Formula & Symmetry & System & measured & Method & Remark & Calculated band gap [eV] \\
\hline
tetragonal SrLiO$_{2}$ & P4/mmm & - & - & DFT (PBEsol) & - & 0.00 \\
trigonal MgLaAgP$_{2}$ & P3m1 & in the MgLaAuP$_{2}$ lattice & - & PBE0 & - & 1.87 \\
Ta2Nb2GeSi & P4mm & on the lattice of Ta2Zr2GeSi & - & HISS+SOC & - & 0.00 \\
tetragonal Mn$_{2}$RuAl$_{3}$ & P4/mmm & - & - & r²SCAN+rVV10 & - & 0.00 \\
tetragonal ordered In$_{0.4}$Ga$_{0.6}$N & I$\bar{4}$m2 & - & In0.4Ga0.6N (alloy, P63mc): band gap = 2.05 eV (film, optical transmission) & HISS+SOC & - & 2.36 \\
orthorhombic VW$_{3}$CN$_{3}$ & Amm2 & - & - & DFT (PBEsol) & - & 0.00 \\
orthorhombic ordered Sn$_{0.2}$Si$_{0.8}$C & Imm2 & - & - & GFN1-xTB (tight binding) & - & 1.81 \\
orthorhombic CoAl$_{3}$ & Cmcm & - & - & BEEF-vdW & - & 0.00 \\
HfSn2S6 & R-3 & at 1.5 GPa & - & DD-r²SCANH & - & 1.58 \\
tetragonal LiYSe$_{2}$ & P4/mmm & - & - & DFT (PBEsol) & doubtful: the gap is so narrow that the bands may be crossed or inverted & 0.02 \\
cubic Ba$_{4}$Au$_{4}$BiSb$_{3}$ & P$\bar{4}$3m & - & - & DFT-LDA & - & 0.00 \\
Ag5Sn & P-62m & -1% biaxial strain in the (0001) plane & - & HSE06 hybrid DFT & - & 0.00 \\
tetragonal CuInSiS$_{4}$ & I$\bar{4}$ & +0.5% (001) biaxial strain & - & revM06 & - & 4.43 \\
monoclinic Se & C2/m & - & Se (hexagonal selenium, P3121): band gap = 1.8 eV (quoted experimental value) & r²SCAN+D4 & - & 0.74 \\
rhombohedral RaAsH & R3m & - & - & r2SCAN meta-GGA & - & 1.21 \\
orthorhombic V$_{2}$Mn$_{3}$ & Fmmm & - & - & DFT-LDA & - & 0.00 \\
zinc-blende ZnS & F$\bar{4}$3m & ε_[001] = -1%, uniaxial & unstrained ZnS (sphalerite, F-43m): band gap = 3.6 eV (at Γ) & SCAN+rVV10 & - & 2.68 \\
cubic ordered Mg$_{0.25}$Cd$_{0.75}$S & P$\bar{4}$3m & - & - & HISS & - & 3.13 \\
cubic CrIn$_{4}$ & Im$\bar{3}$m & - & - & HISS & - & 0.00 \\
trigonal BaSr$_{2}$S$_{3}$ & P$\bar{3}$m1 & - & - & HSE06 hybrid DFT & - & 3.27 \\
trigonal BaSn$_{2}$Te$_{3}$ & P$\bar{3}$m1 & - & - & HSE06 hybrid DFT & - & 1.16 \\
CuAu-type NbIr & - & - & NbIr (phase not stated): band gap = 0 eV (a metal, no gap) & HSE12s & - & 0.00 \\
trigonal ordered Sn$_{0.5}$Ge$_{0.5}$ & P3m1 & +0.75% (11$\bar{2}$0) biaxial strain & - & HISS & - & 0.27 \\
orthorhombic Ti$_{2}$AgAl$_{3}$ & Cmmm & +1.5% (010) biaxial strain & - & TPSS & - & 0.00 \\